Simulation summary

monoclinic HfZrTiSe6 [Cm, #8] was studied in HSE06+D3, where its lattice constant a equals 19.13 Å, its lattice constant b equals 3.692 Å, its c lattice constant equals 6.248 Å, its mass per unit volume equals 5.957 g cm⁻³, its average distance from each atom to its closest neighbor equals 2.603 Å and its cell angle beta (conventional cell) equals 90.00 deg.
Within DFT (PBEsol), monoclinic YVOSe2 [C2/m, #12] (NSP calculation) is found to have a lattice constant a of 11.43 Å, a lattice constant b of 3.574 Å, a c lattice constant of 8.255 Å, a mass per unit volume of 6.193 g cm⁻³ and an average distance from each atom to its closest neighbor of 2.278 Å.
monoclinic C10H4N2S2 [P21/c, #14] (+1% equibiaxial strain in (010)) was studied in r2SCAN+D3(BJ), where its average electron effective mass equals 2.45 m_0.
Within MACE-MPA-0 (machine-learned potential), Zr5TiGa2C2 [Amm2] is found to have a volume of 16.9 A^3/atom.
Within DFT (r2SCAN), rhombohedral Ag6AsPO8 [R3, #146] (-1.5% equibiaxial strain in (10-10)) is found to have a calculated minimum direct band gap of 0.720 eV.
Within DFT (r2SCAN), trigonal K3ClBr2 [P-3m1, #164] is found to have a B0 of 17 GPa.
Within rSCAN, alpha-cristobalite silicon dioxide is found to have a calculated bandgap energy of 6.23 eV. Experiment gives SiO2 (phase not stated) a band gap of 9.0 eV (indirect).
tetragonal Ni6AlSe2 [I4mm, #107] was studied in PET-OMat-S (machine-learned potential), where its C44 equals 56.04 GPa, its ν (Hill average) equals 0.317, its longitudinal wave velocity of the polycrystalline aggregate equals 5.177 km/s, its vt (polycrystal) equals 2.678 km/s and its Debye temperature derived from elastic moduli equals 377.1 K.
AuZn2Sn [P4/mmm] (on the lattice of AuZn2Ag) was studied in TM (remark: doubtful), where its average vF equals 11.56 10⁵ m/s.
orthorhombic La2LiAuIn4 [Amm2, #38] was studied in DFT (r2SCAN), where its mass per unit volume equals 7.805 g cm⁻³, its average distance from each atom to its closest neighbor equals 3.006 Å, its lattice constant a equals 7.348 Å, its lattice constant b equals 4.868 Å, its c lattice constant equals 11.19 Å and its mean distance d_avg of the 13 nearest atoms from the La site equals 3.477 Å.
Within DFT (r2SCAN), tetragonal Ag2ZnSnS4 (silver zinc tin sulfide) [P-42m, #111] (P-42m-ordered, unlike-pair fraction 33%) is found to have a volume of 23.5 A^3/atom.
Within DFT (r2SCAN), monoclinic La2SiO5 (lanthanum oxyorthosilicate) [C2/c, #15] (-1.5% equibiaxial strain in (001)) is found to have a lattice constant a of 11.26 Å, a lattice constant b of 11.68 Å, a c lattice constant of 11.76 Å, a mass per unit volume of 5.031 g cm⁻³, an average distance from each atom to its closest neighbor of 1.901 Å and a shortest Si–X distance (X in the first shell) of 1.621 Å.
Within optB86b-vdW, trigonal Mo2TiSiC4 [P3m1, #156] is found to have a formation energy per atom of 0.16 eV atom⁻¹.
Within DFT (r2SCAN), tetragonal Sc2Cu2S5 [P42/m, #84] is found to have a formation energy per atom of -1.10 eV atom⁻¹.
NbZrTi2O8 [P422] was studied in DFT (r2SCAN) (remark: doubtful: the gap is so narrow that the bands may be inverted), where its orientationally averaged effective hole mass (harmonic average) equals 4.314 m_0.
monoclinic Sn3Ge2 [Cm, #8] was studied in GFN1-xTB (tight binding), where its volume equals 20.1 A^3/atom.
trigonal Sn3SSe3Te2 [P3m1, #156] was studied in rev-vdW-DF2, where its volume equals 27.5 A^3/atom.
tetragonal Co2Pd2Pt [I4mm, #107] (in the Co2Pd2Ni lattice) was studied in optPBE-vdW, where its net magnetization equals 0.82 μB per atom.
cubic Ta7Co [Pm-3, #200] (+0.75% equibiaxial strain in (001)) was studied in EAM (force field), where its energy difference ΔE with respect to the unstrained lattice equals 1.879 meV/atom and its average in-plane stress (tensile positive) equals 2.244 GPa.
tetragonal Ti2Nb2AgCu5 [P4mm, #99] was studied in WC, where its net magnetization equals 0.05 μB per atom.
orthorhombic Cs2AuAs [Cmcm, #63] (in the Cs2AuSb lattice) was studied in DFT (r2SCAN), where its orientationally averaged effective hole mass (harmonic average) equals 1.138 m_0.
rhombohedral TiSe2 (titanium diselenide) [R-3m, #166] (+0.8% equibiaxial strain in (0001)) was studied in rev-vdW-DF2, where its volume equals 22.7 A^3/atom. When unstrained TiSe2 (P-3m1) is measured, the volume is 21.60 Å³/atom (diffraction).
orthorhombic BaCaMg4As4 [Cmme, #67] was studied in hybrid DFT (HSE06), where its volume equals 24.5 A^3/atom.
Within DFT (PBEsol), trigonal Cu2CoAlO4 [P-3m1, #164] is found to have a volume of 9.8 A^3/atom.
Within PBEsol+DMFT, orthorhombic CaCuO2 [Cmmm, #65] is found to have a maximum long-time d-shell magnetic moment in the paramagnetic phase of 0.781 μ_B and a maximum instantaneous local moment of a d shell of 0.916 μ_B.
Within PET-OMat-S (machine-learned potential), tetragonal Ba2InBi5 [I4mm, #107] (uniaxially strained by -3.6% along [110]) is found to have a volume of 34.7 A^3/atom.
C7H3F2As [P21/m] (at 4 GPa) was studied in HSE12s, where its average electron effective mass equals 1.79 m_0.
rhombohedral PbHfS3 [R-3, #148] (+0.75% [11-20]/[0001] shear strain) was studied in DFT (r2SCAN), where its energy difference ΔE with respect to the unstrained lattice equals 0.093 meV/atom and its shearing stress equals 0.161 GPa.
orthorhombic Zr2Pt3Pd3 [Pmmm, #47] was studied in SevenNet-l3i5 (machine-learned potential), where its wavenumber of the lowest-lying optical phonon at the Brillouin zone centre (negative if imaginary) equals 74.83 cm⁻¹.
fluorite-type stannic oxide was studied in DFT-LDA (remark: doubtful: it includes the strain energy of another functional's geometry), where its energy per atom referenced to the Fd-3m structure equals -38.17 meV/atom.
Within SevenNet-l3i5 (machine-learned potential), hexagonal LiCuSe [P63/mmc, #194] (remark: without LO-TO splitting) is found to have a maximum zone-center phonon frequency (no LO-TO splitting) of 294 cm⁻¹.
Within DFT (PBEsol), tetragonal AuIn4 [I41/a, #88] is found to have a formation energy per atom of -0.11 eV atom⁻¹.